## orthorhombic HfSi (100) surface [Pnma], outer planes as cut: Si/Hf/Hf/Si at depths of 0.0/0.9/1.9/2.8 Å, axes: 6.9 × 3.8 × 5.2 Å
optB88-vdW//rev-vdW-DF2 results
remark: not checked against measurements
vacuum work function: 4.98 eV

## Ir [Fm-3m], (557) surface, unreconstructed, vicinal to (111)
DFT-PBEsol results
remark: not checked against measurements
vacuum work function: 5.49 eV
experimental value: Ir (fcc, Fm-3m): work function = 5.27 eV

## Rh(111) with a top layer of composition Rh0.75Pb0.25
DFT-PBEsol results
remark: the added element's arrangement is assumed
vacuum work function: 4.43 eV

## hexagonal NbSi2 (10-11) surface [P6422], outer planes as cut: NbSi/Nb/NbSi/Si at depths of 0.0/0.6/1.2/1.7 Å
r²SCAN+rVV10//rev-vdW-DF2 results
remark: not checked against measurements
vacuum work function: 4.05 eV
experimental value: NbSi2 (P6222): work function = 4.19 eV (298 K)

## monoclinic CuAl (001) surface [C2/m], outer planes as cut: AlCu/Al/Cu/Cu at depths of 0.0/0.1/1.3/1.4 Å, axes: 12.1 × 4.1 × 6.9 Å
RPBE//rev-vdW-DF2 results
remark: not checked against measurements
vacuum work function: 3.80 eV

## PdAl [P213], (110) surface, outer planes as cut: Al/Al/AlPd/Pd at depths of 0.0/0.4/1.1/1.8 Å
RPBE//rev-vdW-DF2 results
remark: not checked against measurements
vacuum work function: 4.05 eV

## Ni(111)
r²SCAN+rVV10 results
vacuum work function: 4.98 eV

## cubic CoSi2 (310) surface [Fm-3m]
optB88-vdW//rev-vdW-DF2 results
remark: not checked against measurements
vacuum work function: 4.84 eV
experimental value: CoSi2 (Fm-3m): work function = 4.77 eV (photoemission in ultrahigh vacuum)